First-principles data

Q: What does r2SCAN+rVV10 give for ZnAl2TeSe3 (P1)?
A: The splitting of the top two valence bands is 0.19 eV.

Task: estimate the DFT (r2SCAN) result for Bi2TeO5 (P21/c).
Answer: average volume per atom 16.8 Å³ per atom
Measurements on Bi2TeO5 (Aem2) find a volume of 16.48 Å³/atom (diffraction).

Task: estimate the DFT (r2SCAN) result for La6Ir2O (P21/c).
Answer: principal component of the electric field gradient at the oxygen site -1.02 ×10²¹ V/m², electric field gradient asymmetry η at the oxygen nucleus 0.32, unsigned quadrupole coupling constant (QCC) of O 0.633 MHz and highest O NQR frequency 0.186 MHz

Task: estimate the DFT (r2SCAN) result for CuCo3Pd2Se8 (R3m).
Answer: mean interband ε″ (800–2500 nm) 23

Q: What does hybrid DFT (HSE06) give for Pu2N2F (C2/m)?
A: The calculated min. direct gap is 0.46 eV.

Q: What does r2SCAN+rVV10 give for Cs5S2F (C2/c)?
A: The elastic shear modulus is 6.7 GPa, the elastic modulus (E) is 17.7 GPa, the Poisson's coefficient ν is 0.33, the calculated density is 4.24 g/cm³, the bulk modulus of elasticity is 15.3 GPa and the Ranganathan–Ostoja-Starzewski anisotropy index is 2.0.

Task: estimate the DFT (r2SCAN) result for DyCuIn (P-62m).
Answer: elastic shear modulus 44.4 GPa, elastic modulus (E) 113 GPa, Poisson's coefficient ν 0.28, calculated density 9.12 g/cm³, bulk modulus of elasticity 84.9 GPa and Ranganathan–Ostoja-Starzewski anisotropy index 1.8

Q: What does DFT (r2SCAN) give for NbCoPt6 (C2/m)?
A: The principal component of the electric field gradient at the niobium site is 0.85 ×10²¹ V/m², the electric field gradient asymmetry η at the niobium nucleus is 0.88, the unsigned quadrupole coupling constant (QCC) of Nb is 6.57 MHz, the highest Nb NQR frequency is 1.02 MHz, the principal component of the electric field gradient at the cobalt site is -4.67 ×10²¹ V/m² and the electric field gradient asymmetry η at the cobalt nucleus is 0.21.